Simulation summary

NiAgAl2 (R3m), +3% biaxial strain in the (0001) plane
functional: GGA-PBE
volume: 15.7 Å³/atom

Li2AuSb (F-43m, cubic)
functional: GGA-PBEsol
volume: 17.3 Å³/atom
experiment: volume 16.71 Å³/atom (diffraction)

ZrO2 (zirconium oxide) (Pnma, orthorhombic)
functional: MACE-MPA-0 (machine-learned potential)
volume: 15.3 Å³/atom
experiment: ZrO2 (P21/c): volume 11.74 Å³/atom (diffraction)

Y2Sc3N5 (R-3m, rhombohedral)
functional: PET-OMat-S+D3(BJ) (machine-learned potential)
volume: 12.5 Å³/atom

MoSTe (P-3m1, trigonal), (0001) in-plane biaxial strain of -3%
functional: PBE+D3(BJ)
volume: 19.6 Å³/atom

Cd3ZnS4 (P-43m, cubic)
functional: GGA-PBE
volume: 24.4 Å³/atom

Ru2CoPtAl4 (P4/mmm, tetragonal)
functional: r²SCAN
volume: 13.0 Å³/atom

ZrGeSiO6 (P2)
functional: GGA-PBE
volume: 18.7 Å³/atom

h-tungstic oxide (P6/mmm, hexagonal), external pressure of 20 GPa
functional: GGA-PBE
volume: 14.0 Å³/atom
experiment: WO3 (P6/mmm) at ambient pressure: volume 14.99 Å³/atom (diffraction)

Ga4N3As (P3m1, trigonal)
functional: GFN1-xTB (tight binding)
volume: 15.7 Å³/atom

Ni6Si2Ge (P-6, hexagonal), external pressure of 5 GPa
functional: LDA
volume: 10.4 Å³/atom

ZrTi3Si4 (P2_1/m, monoclinic), under uniaxial strain of +2.25% in the [010] direction
functional: r²SCAN
volume: 15.7 Å³/atom

FeSi-type cobalt monosilicide, external pressure of 12 GPa
functional: PET-MAD-S 1.6 (machine-learned potential)
volume: 10.0 Å³/atom

ScLaSi2O7 (C2, monoclinic)
functional: MACE-MPA-0 (machine-learned potential)
volume: 13.1 Å³/atom

LaLu2ScO6 (P3m1)
functional: WC
volume: 13.0 Å³/atom

CsCoCrF7 (Cmcm)
functional: PBE+U
volume: 15.9 Å³/atom

Hf3ZrN2 (Amm2, orthorhombic), external pressure of 5 GPa
functional: GGA-PBEsol
volume: 14.9 Å³/atom

L12 MgAg3
functional: optB88-vdW
volume: 17.9 Å³/atom
experiment: volume 17.34 Å³/atom (diffraction)

SnGeSi2O8 (Cmm2, orthorhombic)
functional: GGA-PBE
volume: 9.6 Å³/atom

hexagonal barium vanadium trisulfide
functional: PET-OMat-S (machine-learned potential)
volume: 22.4 Å³/atom
experiment: volume 22.06 Å³/atom (diffraction)

NaLaSn2O6 (I-42m, tetragonal), (110) in-plane biaxial strain of +2%
functional: GGA-PBEsol
volume: 13.2 Å³/atom

Zn3STe2 (Cm, monoclinic), (010) in-plane biaxial strain of +3%
functional: Stillinger-Weber (force field)
volume: 26.4 Å³/atom

AsCuS2 (P3m1)
functional: PET-OMAD-S (machine-learned potential)
volume: 17.7 Å³/atom

B2 ScCd
functional: PET-OMAD-S (machine-learned potential)
volume: 21.1 Å³/atom

high-temperature clinoenstatite (magnesium metasilicate), under uniaxial strain of -1% in the [001] direction
functional: PET-MAD-S 1.6 (machine-learned potential)
volume: 10.7 Å³/atom
experiment: unstrained MgSiO3 (Pbca): volume 10.40 Å³/atom (diffraction)

Cd2Mg3S3Se2 (R3m, rhombohedral)
functional: LDA
volume: 24.5 Å³/atom

tetragonal Ruddlesden-Popper Sr3Hf2O7, external pressure of 1.5 GPa
functional: GGA-PBEsol
volume: 14.4 Å³/atom

cinnabar mercuric telluride
functional: PET-MAD-S 1.6 (machine-learned potential)
volume: 33.3 Å³/atom
experiment: HgTe (F-43m): volume 33.70 Å³/atom (diffraction)

Mn2PbBi (Amm2, orthorhombic)
functional: GGA-PBE
volume: 21.7 Å³/atom

Fe3SSe2 (P-6m2, hexagonal), under uniaxial strain of -2.4% in the [1-100] direction
functional: GGA-PBE
volume: 14.9 Å³/atom

PtGe2 (platinum digermanide) (Pnnm, orthorhombic), (100) in-plane biaxial strain of +0.5%
functional: GGA-PBE
volume: 18.3 Å³/atom
experiment: unstrained PtGe2 (Pnnm): volume 17.39 Å³/atom (diffraction)

YErV2O8 (I-4, tetragonal)
functional: GGA-PBEsol
volume: 11.6 Å³/atom